Compound; Symmetry; Case; Method; Remark; Result; observed
TiHfPb2S6; Amm2; -; GW (G0W0@PBE); -; calculated smallest direct gap 1.855 eV; -
Ga2AgFe; Amm2; -; MACE-MPA-0 (machine-learned potential); -; B0 87 GPa; -
Fe6Ta7; R-3m; spins ferromagnetic; PBE; -; net magnetic moment μ 0.56 μ_B/atom; -
GaInPAs; C2; C2 order; r2SCAN; doubtful: it includes the strain energy of another functional's geometry; configurational energy (I212121 ordering taken as zero) 1.236 meV atom⁻¹; -
α-Zr; P6_3/mmc; -; PBEsol; -; V/N 22.5 Å³/atom; volume = 23.28 Å³/atom (diffraction)
Pt2S3Se; P3m1; on the lattice of Sn2S3Se; PBE+D3(BJ); -; "nearest-neighbor distance averaged over all atoms 2.444 Å; average nearest-neighbor distance at the 6-coordinate Pt site 2.449 Å"; -
tetragonal GeS2; I-42d; -1.5% biaxial strain in the (110) plane; PET-OMAD-S (machine-learned potential); -; "strain energy 1.458 meV atom⁻¹; average in-plane normal stress (+ tensile, − compressive) -0.612 GPa"; -
Y2ScO4Cl; P4/mmm; -; SevenNet-0 (machine-learned potential); -; ΔHf -3.16 eV atom⁻¹; -
RuSi; P-6m2; -; PBE; -; "density of states N(E) averaged over approximately EF ± 0.2 eV 0.578 states/eV per atom; avg. Fermi velocity vF 6.487 10⁵ m/s"; -
TiCdLa2O6; Fm-3m; -; TPSS; doubtful: it includes the strain energy of another functional's geometry; ΔHf -2.71 eV atom⁻¹; -
ilmenite SnCdO3; R-3; +2.4% uniaxial strain along [0001]; PBEsol; -; average electron effective mass 0.16 mₑ; -
ZnCdNiFe; Pmm2; -; PBE; -; ΔHf 0.16 eV atom⁻¹; -
half-Heusler BiNiSc; -; -; MACE-MPA-0 (machine-learned potential); -; ΔHf -0.63 eV atom⁻¹; -
Sr2LaNi4O8; Amm2; -; r2SCAN; -; net magnetic moment μ 0.23 μ_B/atom; -
BiCdO2Cl; P2_1/m; -1% uniaxial strain along [001]; MACE-MPA-0+D3(BJ) (machine-learned potential); -; "strain energy 0.456 meV atom⁻¹; σ (uniaxial, tension positive) -0.767 GPa"; -
SiGe; R-3m; -; PBEsol; without LO-TO splitting; highest phonon wavenumber at q = 0 (without LO–TO splitting) 468 cm⁻¹; Si0.5Ge0.5 (diamond-type random alloy, Fd-3m): highest zone-centre phonon = 490 cm⁻¹ (film, 300 K, Raman scattering)